Computed values

- Mn3AlC (Pm-3m): DFT (PBE) net magnetic moment μ 0.78 μ_B/atom [experiment: saturation moment per atom = 0.75 μB (cubic perovskite)]
- Hf2ZrSiO8 (Cm), at 10 GPa: GLLB-SC calculated Eg (direct) 6.506 eV
- tausonite (SrTiO3), at 2 GPa: revPBE (remark: doubtful) hole eff. mass (directional harmonic avg.) 1.204 m0
- AuAg2CuIn12 (Pmm2), at 0.5 GPa: r2SCAN meta-GGA longest center-to-vertex distance in the In coordination polyhedron 3.341 angstrom, change in cell volume -0.941 %
- Li2ZrTeO6 (R3), -1.6% biaxial strain in the (0001) plane: SevenNet-0 (machine-learned potential) mean atomic volume 10.9 Å³/atom [experiment: unstrained Li2ZrTeO6 (R3): volume = 10.70 Å³/atom (diffraction)]
- Mo2SSe3, sheet: DFT (PBE) unit cell dimension a 3.284 angstrom, b-axis length 5.684 angstrom, average nearest-neighbor distance 2.476 angstrom, geometric thickness (center to center of the outermost atoms) 3.391 angstrom
- RbLiTaNbO6 (R3m): DFT (PBE) electron band mass 0.80 m0
- Al4PAs3 (Pmm2): r2SCAN meta-GGA electron band mass 0.31 m0
- ordered ReS1.5Se0.5 (Cm): DFT (PBE) DOS within ~0.2 eV of EF 0.276 states/eV per atom
- orthorhombic BaTiO3, -2.4% uniaxial strain along [100], other dimensions held: PET-MAD-S 1.6 (machine-learned potential) E_strain 6.931 meV per atom, uniaxial stress (tension positive) -7.358 GPa
- MoHf2C3 (P63mc), +1.5% uniaxial strain along [11-20]: DFT (PBEsol) mean atomic volume 14.3 Å³/atom
- SnF2 (P41212), started as P41212: HSE06@PBE calculated VBM–CBM gap 4.15 eV
- Li3InF6 (Fm-3m): HSE06@PBE calculated VBM–CBM gap 7.04 eV
- IrCu (P-6m2), on the lattice of CoCu: DFT (PBEsol) ρλ perpendicular to the c-axis 5.023 10⁻¹⁶ Ω m², ρλ along the c-axis 6.434 10⁻¹⁶ Ω m²
- rocksalt AgCl, +2.4% biaxial strain in the (111) plane, other dimensions held: GFN1-xTB (tight binding) (remark: doubtful) hole eff. mass (directional harmonic avg.) 0.992 m0
- osbornite (TiN), +0.75% uniaxial strain along [111]: MEAM (force field) mean atomic volume 9.6 Å³/atom [experiment: unstrained TiN (Fm-3m): volume = 9.49 Å³/atom (diffraction)]
- Al2GaAs3 (I-4m2), +3% biaxial strain in the (110) plane: DFT-LDA εzz (z normal to the (110) plane) -3.080 %
- hexagonal H2CdO2: PBE+D3(BJ) mean atomic volume 10.0 Å³/atom [experiment: H2CdO2 (Cm): volume = 9.85 Å³/atom (diffraction)]
- GeSc2Te4 (I-4m2): SevenNet-0 (machine-learned potential) (remark: without LO-TO splitting) highest-frequency Γ mode without LO–TO splitting 175 cm-1
- Ca2In (Pnma), +2% biaxial strain in the (001) plane: DFT (PBEsol) mean atomic volume 31.7 Å³/atom [experiment: unstrained Ca2In (Pnma): volume = 32.53 Å³/atom (diffraction)]
- Zr2TiGeO8 (Cm), +2% biaxial strain in the (100) plane: rigid-ion Morse (force field) mean atomic volume 13.7 Å³/atom
- Rb2Mn2CoO4 (C2/c): PBE+U net magnetic moment μ 0.00 μ_B/atom
- ordered Ba0.5Sr0.5F2 (P4/nmm): PET-MAD-S 1.6 (machine-learned potential) mean atomic volume 17.9 Å³/atom
- ordered NiS0.5Se0.5 (P-6m2): DFT (PBEsol) elastic stiffness coefficient c33 211.9 GPa, elastic stiffness coefficient c44 3.64 GPa
- Ba2ZnN2 (I4/mmm), -3% biaxial strain in the (100) plane, other dimensions held: DFT (PBEsol) frequency of the lowest Γ-point optical mode (negative values denote imaginary frequencies) 49.04 cm-1
- ordered PbZr0.5Ti0.5O3 (P4/mmm): r2SCAN meta-GGA calculated VBM–CBM gap 2.00 eV
- In6WO12 (R-3), -1.5% biaxial strain in the (0001) plane: MACE-MPA-0 (machine-learned potential) mean atomic volume 12.7 Å³/atom [experiment: unstrained In6WO12 (R-3): volume = 12.19 Å³/atom (diffraction)]
- FeCo4Ni3 (P-4m2): PET-OMat-S (machine-learned potential) (remark: without LO-TO splitting) highest-frequency Γ mode without LO–TO splitting 262 cm-1
- YAlO3 (R32): DFT (PBE) (remark: without LO-TO splitting) highest-frequency Γ mode without LO–TO splitting 678 cm-1
- antiperovskite La3InN, -1% biaxial strain in the (001) plane: r2SCAN meta-GGA mean atomic volume 26.7 Å³/atom [experiment: unstrained La3InN (Pm-3m): volume = 26.96 Å³/atom (diffraction)]
- MnFeGe2 (P21): DFT (PBE) mean atomic volume 13.1 Å³/atom
- As3Se2S (P-3m1), at 5 GPa: PBE+D3(BJ) DOS within ~0.2 eV of EF 0.479 states/eV per atom